First-principles data

Within r2SCAN, wolframite nickel(II) tungstate (spins 90° spiral) is found to have a highest spin moment of any atom of 1.637 μB and an energy relative to the FM-initialized state of -5.217 meV per Ni atom. Experiment gives NiWO4 (P2/c) an ordered moment of 2.25 μB (for Ni, by neutron diffraction, on a single crystal).
orthorhombic NiMnSb2O8 (Cmmm, #65) was studied in r2SCAN-L, where its magnetization M equals 0.42 Bohr magnetons per atom.